crystal & space group & case & functional & remark & result & lab value \\
\hline
As₂O₂Te & #139 & - & r²SCAN+rVV10 & - & magnetization M 0.00 μ_B/atom & - \\
Hf₃Rh₄(112̄0) surface & #148 & - & r2SCAN & - & surface energy γ 2.06 J m⁻² & - \\
NbBS(0001) surface & #166 & - & r²SCAN+rVV10 & - & surface energy γ 0.21 J m⁻² & - \\
Cr₂Rh₃(001) surface & #139 & - & r2SCAN & - & WF 4.57 eV & - \\
Mg₃CdZn₁₂S₁₆ & #217 & - & r2SCAN & - & magnetization M 0.00 μ_B/atom & - \\
MgMnGeO4 & Pnma & - & r²SCAN+U & - & cell volume per atom 11.6 Å^3/atom & - \\
ludwigite-type Ni₂FeO₂(BO₃) & - & - & r²SCAN+U & - & E_f -1.80 eV per atom & - \\
MgZrN₂ & #166 & - & HSE06 & - & calculated minimum vertical gap between the valence and conduction bands 3.21 eV; D_calc 5.24 g/cc; signed distance to the hull of all other phases (positive above) 10 meV atom⁻¹ & - \\
Mg₇In₄ & #187 & - & r2SCAN & - & E_f -0.12 eV per atom & - \\
KBiO2 & C2/c & (010) surface & r²SCAN+rVV10 & - & surface energy γ 0.33 J m⁻² & - \\
cubic zirconium(IV) molybdate & #198 & - & r2SCAN & - & compression modulus 87 GPa & ZrMo2O8 (ε): bulk modulus 74 GPa \\
Co₃GaSnS₂ & #166 & - & r²SCAN+rVV10 & - & D_calc 7.08 g/cc; signed distance to the hull of all other phases (positive above) 70 meV atom⁻¹; E_coh 4.27 eV per atom & - \\
Ac₂HgS₄ & #122 & - & HSE06 & - & calculated E_gap 2.40 eV & - \\
YTa₂N₄ & #63 & Clᵢ & r2SCAN & with one N atom pushed out of its site & volume occupied by a single inserted Cl atom 23.7 Å3 & - \\
Cd8Te7S & F-43m & - & HSE06 with spin-orbit coupling where it matters, averaged at 300 K, over all directions & - & average effective mass of holes with the HSE06 hybrid functional 0.54 m_e & - \\
MnFeGe & P-3m1 & (0001) surface & r2SCAN & - & surface energy γ 1.18 J m⁻² & - \\
Mo2NiP & C2/m & - & r2SCAN & - & D_calc 8.97 g/cc; signed distance to the hull of all other phases (positive above) 19 meV atom⁻¹; E_coh 5.24 eV per atom; Fermi-level density of states 0.61 per eV per atom & - \\
AgAuSe₄ & #11 & - & r2SCAN & - & electronic dielectric permittivity εel (r2SCAN meta-GGA) 12.77 & - \\
MnP-type nickel monosilicide(111) surface & #62 & - & r2SCAN & on (111), next to Ni & ΔE‡_diss(H₂*, r²SCAN) 0.16 eV; ETS(H₂ dissociation, r²SCAN) -0.50 eV & - \\
zinc carbodiimide & #122 & - & r2SCAN & - & calculated minimum vertical gap between the valence and conduction bands 4.26 eV & - \\
La₂Ti₂SiO₉ & #12 & - & HSE06 & - & calculated minimum vertical gap between the valence and conduction bands 4.27 eV; calculated band-gap energy (incl. SOC) 4.25 eV & - \\
zircon-type scandium orthovanadate & #141 & - & the study of doping limits (r²SCAN, against HSE06's band edges) & - & n-type doping limit below the conduction band minimum -0.28 eV & - \\
Zn2NBr & Pnma & - & HSE06 & - & calculated minimum vertical gap between the valence and conduction bands 3.45 eV; calculated band-gap energy (incl. SOC) 3.40 eV & Zn2NBr (Pna21): band gap 3.28 eV \\
BaMgO₂ & #152 & - & HSE06 & - & calculated E_gap 4.71 eV & - \\